Calculated properties

crystal; symmetry; system; theory; remark; result; experimental value
orthorhombic ordered TaW0.5Mo0.5P2; Pmm2, orthorhombic; +1% axial strain in the [100] direction; DFT-r2SCAN; -; volume 15.2 Å³ per atom; -
marcasite-type RuSb2; Pnnm; -; rev-vdW-DF2; doubtful: the gap is so narrow that the bands may be crossed or inverted; computed smallest direct gap 0.480 eV; smallest direct gap = 0.79 eV (orthorhombic marcasite-type, single crystal, along c, infrared reflectivity)
monoclinic Be3 Cd1 Se2 Te2; Pm, monoclinic; -; BLYP+D3; doubtful: it includes the strain energy of another functional's geometry; formation energy -0.47 eV per atom; -
ferroelectric orthorhombic zirconium(IV) oxide; -; -; DFT-PBEsol; doubtful; electron effective mass 1.80 electron masses; -
tetragonal C3 Ge1 Pb4; P-4m2, tetragonal; (001) biaxial strain, ε = +1.5%; revPBE+D3(BJ); doubtful; "density of states within about 0.2 eV of the Fermi level 0.221 states/eV per atom; energy relative to the unstrained cell 2.810 meV/atom"; -
rhombohedral C2 Si1 Ti1; R3m, rhombohedral; -; HSE06+D3(BJ); -; computed band gap 2.06 eV; -
hcp Co; P63/mmc; at 10 GPa; DFT-PBEsol; -; magnetic moment 1.55 μB per atom; Co (P63/mmc) at ambient pressure: saturation moment per atom = 1.72 μB (from saturation magnetisation)
tetragonal Cu1 Fe2 O6 Sr3; P4/mmm, tetragonal; -; MACE-MPA-0 (machine-learned potential); -; bulk modulus 93 GPa; -
Mn6AuAlC2; P4/mmm; -; DFT-PBEsol; -; bulk modulus 207 GPa; -
tetragonal Cu6 In1 Sn1; P4/mmm, tetragonal; -; MACE-MPA-0 (machine-learned potential); -; "shear modulus (Hill average) 39.17 GPa; Young's modulus (Hill average) 105.1 GPa; elastic constant C11 147.2 GPa; elastic constant C12 92.91 GPa; elastic constant C13 92.52 GPa; elastic constant C33 147.1 GPa"; -
tetragonal ordered GeHf0.5Zr0.5O3; I4mm, tetragonal; at p = 6 GPa; DFT-PBEsol; -; "lattice constant a 5.559 Å; lattice constant c 8.427 Å; density 6.516 g/cm³; mean distance to the nearest neighbour 2.027 Å; mean distance from the Zr site to its 5 nearest neighbours 2.019 Å"; -
rhombohedral Al1 Bi1 O6 Sc2; R3, rhombohedral; using the Sc2InAlO6 cell parameters; DFT (LDA); -; computed smallest direct gap 2.942 eV; -
tetragonal ordered Hf0.25Zr0.25Ti0.5O2; I-4m2, tetragonal; -; DFT-PBEsol; -; electron effective mass 1.26 electron masses; -
zinc-blende indium monoarsenide; F-43m, cubic; (001) in-plane biaxial strain of -2.4%, no out-of-plane cell relaxation; DFT (LDA); -; "energy relative to the unstrained cell 13.79 meV/atom; mean in-plane stress, positive in tension -3.558 GPa"; -
L12 PtNi3; Pm-3m; -; DFT-r2SCAN; without LO-TO splitting; highest zone-center phonon 258 cm⁻¹; -
A15 vanadium-gallium; -; non-spin-polarized; WC; -; density of states within about 0.2 eV of the Fermi level 1.901 states/eV per atom; -